DFT results

β-Ga2O3 / PBE0 / calculated smallest direct gap: 4.90 eV / ρ: 5.92 g/cm^3 / ΔE vs. competing phases: -316 meV per atom; vs observed: smallest direct gap = 4.9 eV (β, ARPES), density = 5.88 g/cm³ (β, X-ray density)
MgHgO2 in R-3m / HSE / calculated smallest direct gap: 1.94 eV
Ag4TeO5 in C2/c / HSE / calculated smallest direct gap: 1.00 eV
LuMgCrS4 in Imma / HSE / calculated smallest direct gap: 2.59 eV
Ba5CaIr4O18 in P1 / HSE / calculated smallest direct gap: 2.21 eV
AlSbO4 in I41md / r²SCAN / calculated smallest direct gap: 2.35 eV
MgSnSb2 in I-42d / r²SCAN / calculated smallest direct gap: 0.75 eV
OsGe in P213 / HSE / calculated smallest direct gap: 0.99 eV
langasite-type Ca3Ga3TaSi2O14 / HSE / calculated smallest direct gap: 5.98 eV / calculated E_gap with SO coupling: 5.87 eV
cadmium thiogallate (CdGa2S4) / HSE / calculated smallest direct gap: 3.26 eV / calculated E_gap with SO coupling: 3.24 eV / ρ: 3.90 g/cm^3 / ΔE vs. competing phases: -30 meV per atom; vs observed: smallest direct gap = 3.44 eV (direct, optical absorption), band gap = 3.44 eV, density = 3.97 g/cm³ (tetragonal chalcopyrite type, directly measured)
zircon ScVO4 / r²SCAN / calculated smallest direct gap: 3.02 eV; vs observed: optical gap = 3.49 eV (77 K, lowest band of the luminescence excitation spectrum)
CuTi2O5 in C2/c / HSE / calculated smallest direct gap: 3.54 eV / ρ: 4.71 g/cm^3 / ΔE vs. competing phases: 56 meV per atom
Ruddlesden-Popper Sr2TiO4 / HSE / calculated smallest direct gap: 3.71 eV
CuPtAsS2 in Cmc21 / HSE / calculated smallest direct gap: 1.09 eV / calculated E_gap with SO coupling: 0.42 eV
La4Ga6O15 in Ima2 / HSE / calculated smallest direct gap: 4.76 eV / calculated E_gap with SO coupling: 4.74 eV / ρ: 5.95 g/cm^3 / ΔE vs. competing phases: 8 meV per atom
Ca3Ga4O9 in Cmm2 / HSE / calculated smallest direct gap: 4.43 eV / calculated E_gap with SO coupling: 4.43 eV
CaSiTeO6 in P312 / HSE / calculated smallest direct gap: 5.91 eV / calculated E_gap with SO coupling: 5.64 eV / ρ: 4.55 g/cm^3 / ΔE vs. competing phases: 14 meV per atom
Cs2Sn(NH2)6 in P-3 / HSE / calculated smallest direct gap: 4.25 eV
Pb2MoO5 in C2/m / HSE / calculated smallest direct gap: 4.27 eV / calculated E_gap with SO coupling: 3.99 eV / ρ: 6.77 g/cm^3 / ΔE vs. competing phases: -16 meV per atom; vs observed: band gap = 4.25 eV (single crystal, optical absorption edge), density = 7.1 g/cm³ (single crystal)
MgHgSi2P4 in I-4 / r2SCANh / calculated smallest direct gap: 2.29 eV / calculated E_gap with SO coupling: 2.26 eV / ρ: 4.03 g/cm^3 / ΔE vs. competing phases: -5 meV per atom
IrAsSe in P213 / r2SCANh / calculated smallest direct gap: 2.61 eV / calculated E_gap with SO coupling: 2.11 eV / ρ: 10.90 g/cm^3 / ΔE vs. competing phases: 8 meV per atom; vs observed: IrAsSe (pyrite type, Pa-3): density = 10.97 g/cm³ (298 K, X-ray density)
wolframite-type ScNbO4 / r²SCAN / calculated smallest direct gap: 4.04 eV; vs observed: band gap = 4.8 eV (monoclinic wolframite-type, powder, UV-vis diffuse reflectance)
LaGaOS2 in Pbcm / HSE / calculated smallest direct gap: 3.08 eV / calculated E_gap with SO coupling: 3.04 eV; vs observed: band gap = 3.0 eV (diffuse reflectance)
MgVO3 in P-1 / HSE / calculated smallest direct gap: 3.05 eV